DFT results

1. BeAu₂F₄ [I4̄2m]: WC theoretical band gap Eg 0.0 eV
2. Ge₂TiSe₂Te₂ [C2/m], cell parameters taken from Ge₂SnSe₂Te₂: HSE06 (remark: doubtful: a control may not isolate what it is meant to, or may not be quite as described) theoretical band gap Eg 0.5 eV
3. ordered Sn₀.₂₅Si₀.₇₅O₂ [Immm], ε_[100] = -2.25%, uniaxial: HSE06@PBE theoretical band gap Eg 6.0 eV
4. zinc-blende CdSe, biaxial ε∥ = +1.6%, (110) plane: HSE06 theoretical band gap Eg 1.4 eV; vs experimental value: unstrained CdSe (zincblende, F-43m): band gap 1.7 eV (300 K)
5. Cd₃SnO [Pm3̄m]: r2SCAN theoretical band gap Eg 0.0 eV
6. ordered Ba₂.₅Sr₁.₅CaZn [Imm2]: PBEsol theoretical band gap Eg 0.0 eV
7. Tb₂O₃ [P3̄m1], (0001)-plane biaxial strain: +2%, cell clamped out of plane: r2SCAN theoretical band gap Eg 0.8 eV; vs experimental value: unstrained Tb2O3 (Ia-3): band gap 3.8 eV
8. MgPd₂Ag [F4̄3m]: optB88-vdW theoretical band gap Eg 0.0 eV
9. Ta₂Cr₃Cu [R3̄m]: LDA theoretical band gap Eg 0.0 eV
10. MgMnRh₂ [Fm3̄m], cell parameters taken from MgTaRh₂: HSE06 theoretical band gap Eg 0.0 eV
11. Ba₂RuFeSe₆ [Fm3̄m]: WC theoretical band gap Eg 0.0 eV
12. Sc₃Pd₂Hg [P4/mmm], cell parameters taken from Sc₃Cu₂Hg: PBEsol+DMFT theoretical band gap Eg 0.0 eV
13. Y₄SnPTe₂ [Imma]: HSE03 theoretical band gap Eg 0.0 eV
14. ordered SrHgIn₀.₅Ga₂.₅ [C2]: BLYP theoretical band gap Eg 0.0 eV
15. Ir2Cu3Al3 [P3m1], +1% biaxial strain in the (0001) plane: PBEsol theoretical band gap Eg 0.0 eV
16. WAgCoCu [F4̄3m]: HSE06 theoretical band gap Eg 0.0 eV
17. SrSc2ZrO6 [P4/mmm]: evGW0@r2SCAN theoretical band gap Eg 2.4 eV
18. Hf₃VS₂Se₆ [P3m1]: rev-vdW-DF2 theoretical band gap Eg 0.0 eV
19. Cr₄Al₁₁ [P1̄], 12 GPa: PBEsol+SOC theoretical band gap Eg 0.0 eV
20. K3SbO4 [P-43n], on the lattice of Ag3SbO4: PBEsol theoretical band gap Eg 3.2 eV
21. C₁₄H₁₀N₂ [P2₁/c]: HSE06+D3(BJ) theoretical band gap Eg 3.4 eV
22. C3H6CrN2O6 [P21/m]: mBEEF theoretical band gap Eg 1.5 eV
23. antifluorite Mg₂Ge [Fm3̄m]: HSE06 theoretical band gap Eg 0.5 eV; vs experimental value: band gap 0.74 eV (extrapolated to 0 K)
24. TaRh [Pmma]: r2SCAN-L theoretical band gap Eg 0.0 eV; vs experimental value: TaRh (phase not stated): band gap 0 eV (a metal, no gap)